DFT results

When orthorhombic Ga4InTe7 (Pmn21, #31) is calculated with r²SCAN+rVV10, the volume is 33 Å³ per atom.

We ran DFT (r2SCAN) on monoclinic RuYbCa2O6 (P21/c, #14) and found that its volume is 12 Å³ per atom.

When orthorhombic NiLi6O4 (Pmmn, #59) is calculated with r²SCAN+U, the volume is 9 Å³ per atom.

When monoclinic ZrTh2Sr3P6 (C2/m, #12) is calculated with r²SCAN+rVV10, the volume is 26 Å³ per atom.

When cubic Mn4Ca3Si4 (I-43m, #217) is calculated with DFT (r2SCAN), the volume is 20 Å³ per atom.

When trigonal NbZrCAs (P-3m1, #164) is calculated with DFT (r2SCAN), the volume is 15 Å³ per atom.

When triclinic Ra3Ge2B6O16 (P-1, #2) is calculated with DFT (r2SCAN), the volume is 12 Å³ per atom.

When FePt3Sb8 (P2/m) is calculated with DFT (r2SCAN), the volume is 23 Å³ per atom.

We ran DFT (r2SCAN) on tetragonal Ir4FeLa2Ge3 (P-4m2, #115) and found that its volume is 18 Å³ per atom.

When monoclinic Mn5Cr2N2 (C2/m, #12) is calculated with DFT (r2SCAN), the volume is 12 Å³ per atom.

We ran r²SCAN+rVV10 on monoclinic PaAcCa2Sb4 (P2/m, #10) and found that its volume is 33 Å³ per atom.

We ran DFT (r2SCAN) on orthorhombic GaPtZrSc (Amm2, #38) and found that its volume is 19 Å³ per atom.

When orthorhombic MnY2B6 (Pbam, #55) is calculated with DFT (r2SCAN), the volume is 10 Å³ per atom.

When triclinic C20H14F4I2N2O4 (P-1, #2) is calculated with r²SCAN+rVV10, the volume is 11 Å³ per atom. In experiments on it, the volume is 12.37 Å³/atom (173 K, diffraction).

When triclinic PdO2Cl2 (P-1, #2) is calculated with r²SCAN+rVV10, the volume is 20 Å³ per atom.

We ran r²SCAN+rVV10 on BaAuS6 (P-1) and found that its volume is 24 Å³ per atom.

We ran DFT (r2SCAN) on MgCo6SbAs3 (P-6m2) and found that its volume is 14 Å³ per atom.

When tetragonal TcCs2Cl5F (I4mm, #107) is calculated with r²SCAN+rVV10, the volume is 28 Å³ per atom.

We ran r²SCAN+U on monoclinic V3MgCu4KO13 (P21/m, #11) and found that its volume is 12 Å³ per atom. Experiment gives it a volume of 12.12 Å³/atom (diffraction).

We ran r²SCAN+rVV10 on triclinic C16H16ClNO2 (P-1, #2) and found that its volume is 9 Å³ per atom.

We ran r²SCAN+U on orthorhombic InFe17O24 (Imm2, #44) and found that its volume is 11 Å³ per atom.

We ran r²SCAN+U on tetragonal AlGaCoO4 (P4122, #91) and found that its volume is 10 Å³ per atom.

When tetragonal IrFeSrP2 (I-4m2, #119) is calculated with DFT (r2SCAN), the volume is 18 Å³ per atom.

We ran DFT (r2SCAN) on PbGa2O4 (Ama2) and found that its volume is 15 Å³ per atom. In experiments on it, the volume is 15.07 Å³/atom (diffraction).